{"formula": "Ir₄CrV₃", "sg": "Cmmm", "case": "(1 1 1)-oriented surface", "xc": "r2SCAN meta-GGA", "surface energy γ [J m-2]": 2.8}
{"formula": "Rh₂MnO₄", "sg": "Fd3̄m", "xc": "HSE06 hybrid DFT", "heat of formation [eV/atom]": -1.3}
{"formula": "ordered In₀.₇₅Ga₀.₂₅P", "sg": "I4̄2m", "case": "(1 0 2)-oriented surface", "xc": "r2SCAN meta-GGA", "surface energy γ [J m-2]": 0.8}
{"formula": "Ti2Co7", "sg": "Fmmm", "xc": "r2SCAN meta-GGA", "heat of formation [eV/atom]": -0.1}
{"formula": "La8Sc7IrO24", "sg": "P-1", "xc": "HSE06 hybrid DFT", "crystal density [g cm⁻³]": 6.33, "energy relative to the most stable decomposition products [meV per atom]": -1}
{"formula": "Al₃Zn₃Ti₂", "sg": "Pmmm", "xc": "r2SCAN+rVV10", "magnetic moment per atom [μB/atom]": 0.0}
{"formula": "In₂CdGeN₄", "sg": "I4̄2m", "case": "Cd-on-In antisite", "xc": "the study of a defect (r2SCAN, against HSE06's band edges)", "defect formation energy E_f (EF at midgap, most favorable chemical potentials) [eV]": 2.40}
{"formula": "M'-TaYO₄", "sg": "P2/c", "case": "Pb substituting for Y", "xc": "the study of a defect (r2SCAN, against HSE06's band edges)", "defect formation energy E_f (EF at midgap, most favorable chemical potentials) [eV]": 0.89}
{"formula": "NbTeSe", "sg": "P2₁/m", "xc": "r2SCAN+rVV10", "atomic volume [Å^3/atom]": 25}
{"formula": "SrGd2O4", "sg": "Pnma", "case": "interstitial Ag", "xc": "r2SCAN meta-GGA", "remark": "with the framework broken", "Eb of one added Ag atom [eV]": -5.57}
{"formula": "AlGa₁₄CoO₂₄", "sg": "P1", "xc": "r2SCAN meta-GGA", "calculated band gap [eV]": 2.4}
{"formula": "TiIrZn2", "sg": "I4/mmm", "xc": "r2SCAN meta-GGA", "heat of formation [eV/atom]": -0.4}
{"formula": "Mg2Ag5Zn5", "sg": "C2/m", "case": "(11-2) surface", "xc": "r2SCAN+rVV10", "remark": "perhaps lowered by a distortion", "surface energy γ [J m-2]": 1.2}
{"formula": "HfAs", "sg": "Cmcm", "case": "(0 1 0)-oriented surface", "xc": "r2SCAN meta-GGA", "r²SCAN adsorption energy E_ads of molecularly adsorbed CO [eV]": -2.64}
{"formula": "ZnN₆", "sg": "P2₁/c", "case": "K substituting for Zn", "xc": "the study of a defect (r2SCAN+rVV10, along one configuration coordinate)", "defect emission linewidth (FWHM) at room temperature [eV]": 0.65, "Huang–Rhys parameter S of the defect center": 32.4}
{"formula": "Ta₈Zr₇MgC₁₆", "sg": "P1̄", "xc": "r2SCAN meta-GGA", "shear modulus [GPa]": 207, "E [GPa]": 496}
{"formula": "ZnNi15Si8O32", "sg": "C2/m", "xc": "r2SCAN+U", "crystal density [g cm⁻³]": 5.33, "energy relative to the most stable decomposition products [meV per atom]": 6}
{"formula": "KSnC₂O₄F", "sg": "P2₁/c", "xc": "r2SCAN+rVV10", "atomic volume [Å^3/atom]": 14, "lab value": "volume = 15.36 Å³/atom (273 K, diffraction)"}
{"formula": "BeP₂", "sg": "I4₁/amd", "xc": "r2SCAN meta-GGA", "magnetic moment per atom [μB/atom]": 0.0}
{"formula": "Ti₅Ga₂N₃", "sg": "R3̄m", "case": "O interstitial", "xc": "r2SCAN meta-GGA", "Eb of one added O atom [eV]": 2.67, "volume occupied by a single inserted O atom [Å^3]": 10.5, "M_tot(host cell + one O atom) − M_tot(host cell) [Bohr magnetons]": 0.00}
{"formula": "Nb₂Sr₆O₁₁", "sg": "P1", "case": "(1 0 2̄)-oriented surface", "xc": "r2SCAN meta-GGA", "E_ads (NH₃, metal/metalloid ion site) [eV]": -1.15}
{"formula": "MgCaSi", "sg": "Pnma", "case": "(1 0 0)-oriented surface", "xc": "r2SCAN meta-GGA", "IP [eV]": 2.1}
{"formula": "ThCaN₂", "sg": "R3̄m", "xc": "HSE06 with spin-orbit coupling where it matters, at 300 K", "n-type DOS effective mass md* at the HSE06 level [m_e]": 1.13}
{"formula": "Pt₂Ti", "sg": "Immm", "xc": "RPA on RPBE's orbitals, for r2SCAN's lowest face", "surface energy in the random phase approximation [J m-2]": 2.09}
{"formula": "Ca₇Ge₃O₂", "sg": "Cmmm", "xc": "r2SCAN meta-GGA", "atomic volume [Å^3/atom]": 22}
{"formula": "olivine-type SmNaGeO₄", "xc": "r2SCAN meta-GGA", "atomic volume [Å^3/atom]": 14, "lab value": "SmNaGeO4 (Pna21): volume = 14.31 Å³/atom (diffraction)"}
{"formula": "AlBiSe₃", "sg": "Ama2", "xc": "r2SCAN+D4", "crystal density [g cm⁻³]": 5.34, "energy relative to the most stable decomposition products [meV per atom]": 25}
{"formula": "AgMg₄Sr", "sg": "Pmma", "xc": "r2SCAN meta-GGA", "magnetic moment per atom [μB/atom]": 0.0}
{"formula": "SnGa₈Cd₁₅Ag₈S₃₂", "sg": "P1", "xc": "r2SCANh", "calculated band gap [eV]": 1.6}
{"formula": "ZnNi₃La₃", "sg": "Cmcm", "xc": "DFT (PBEsol)", "crystal density [g cm⁻³]": 7.74, "energy relative to the most stable decomposition products [meV per atom]": -2, "N(EF) [per eV per atom]": 0.82}
{"formula": "AuAgBa₄O₆", "sg": "Cmcm", "xc": "r2SCAN meta-GGA", "calculated minimum direct band gap [eV]": 2.34}
{"formula": "Y7ZnZr8N16", "sg": "P-1", "xc": "r2SCAN meta-GGA", "B0 [GPa]": 213}